Calculated properties

| crystal | space group | system | functional | volume per atom [Å³ per atom] | experimental value |
|---|---|---|---|---|---|
| SnSi4C5 | P3m1 | biaxial ε_∥ = -1.2%, (0001) plane | PET-OMat-S (machine-learned potential) | 11.4 | - |
| greenockite (cadmium sulphide) | - | biaxial ε_∥ = +1.6%, (0001) plane | Stillinger-Weber (force field) | 25.4 | unstrained CdS (P63mc): volume = 25.12 Å³/atom (diffraction) |
| Cd3SeTe2 | P3m1 | - | GGA-PBE | 34.0 | - |
| Si5Ge3Sn2 | R3m | under an applied pressure of 0.5 GPa | DFT-LDA | 22.3 | - |
| CoCu3 | Cmmm | biaxial ε_∥ = +3%, (001) plane | MEAM (force field) | 12.2 | - |
| Mn2Ir2SnSi | Pmn21 | biaxial ε_∥ = -1%, (001) plane | GGA-PBE | 15.7 | - |
| EuFe2Ni3P3 | Cmcm | - | PBE+U | 13.4 | - |
| Sc3InN4 | C2/m | -0.5% biaxial strain in the (001) plane | SevenNet-0 (machine-learned potential) | 11.7 | - |
| Cs2AgInI6 | Fm-3m | - | GGA-PBE | 43.4 | - |
| Ni2Cu3 | C2/m | -1% uniaxial strain along [100] | GGA-PBEsol | 10.9 | - |
| ZrSiC2 | P3m1 | - | SevenNet-0 (machine-learned potential) | 13.3 | - |
| alpha-bismuth(III) oxide | - | - | GGA-PBEsol | 16.2 | volume = 16.47 Å³/atom (diffraction) |
| InGaTe2 | P4/mmm | - | r²SCAN | 27.9 | - |
| AgSn | P63/mmc | - | r²SCAN | 23.2 | - |
| 6H-SiC | P63mc | started as P63mc (form 2) | GGA-PBE | 10.5 | volume = 10.36 Å³/atom (6-layer polytype, diffraction) |
| MgSnN2 | P3m1 | - | PET-OMat-S (machine-learned potential) | 14.5 | - |